When the neutral Sn self-interstitial (Snᵢ) in CaSnN₂ in I4̄2d (simulation box of 32 atoms) is calculated with DFT-HSE06, the calculated widest gap in the density of states around E_F is 1.242 eV and the calculated energy of the lowest unoccupied state relative to the highest occupied state is 1.242 eV. As measured, undoped CaSnN2 (R-3m) has a band gap of 2.3 eV (UV-vis diffuse reflectance).

We ran RS-DDH on substitutional Cl on the O site (Cl_O) (site 3 of 4) in gadolinium molybdate in P4̄2₁m (1 of 24 replaced) (remark: doubtful) and found that its calculated widest gap in the density of states around E_F is 3.333 eV.

When substitutional Sr on the La site (Sr_La) in lanthanum(III) fluoride in P6₃/m (1 of 12 replaced) is calculated with DFT-HSE06, the calculated widest gap in the density of states around E_F is 9.787 eV and the calculated energy of the lowest unoccupied state relative to the highest occupied state is 0.000 eV. In experiments on undoped LaF3 (P-3c1), the band gap is 9.7 eV.

When substitutional In on the Zn site (In_Zn) (site 2 of 2) in BeZn₄S₅ in I4̄m2 (1 of 20 replaced) is calculated with DFT-PBEsol (remark: doubtful: the moment doesn't fit the electron count, so bands are partly filled on this k-mesh), the calculated widest gap in the density of states around E_F is 1.997 eV and the calculated energy of the lowest unoccupied state relative to the highest occupied state is 0.000 eV.

We ran CAM-B3LYP on substitutional Re on the Si site (Re_Si) in zinc-blende SiGe (1 of 27 replaced) (remark: doubtful) and found that its calculated widest gap in the density of states around E_F is 3.524 eV and its calculated energy of the lowest unoccupied state relative to the highest occupied state is 3.524 eV. When Si0.5Ge0.5 (alloy, amorphous) is measured, the optical gap is 1.43 eV (film, hydrogenated a-Si,Ge:H, about 50 at.% Ge, magnetron sputtered, Tauc plot).

When substitutional Br on the S site (Br_S) (site 1 of 2) in Zn₃S₂Te in Cc (1 of 12 replaced) is calculated with DFT-r2SCAN, the calculated widest gap in the density of states around E_F is 1.947 eV and the calculated energy of the lowest unoccupied state relative to the highest occupied state is 0.000 eV.

When S substituting for As in Ba2Ca2As2O in I4/mmm (1 in 10) is calculated with optB88-vdW, the calculated widest gap in the density of states around E_F is 0.572 eV and the calculated energy of the lowest unoccupied state relative to the highest occupied state is 0.000 eV.

We ran DFT-HSE06 on substitutional K on the Ca site (K_Ca) in calcium metagermanate perovskite in Pnma (12.5% K-doped) and found that its calculated widest gap in the density of states around E_F is 3.398 eV and its calculated energy of the lowest unoccupied state relative to the highest occupied state is 0.000 eV.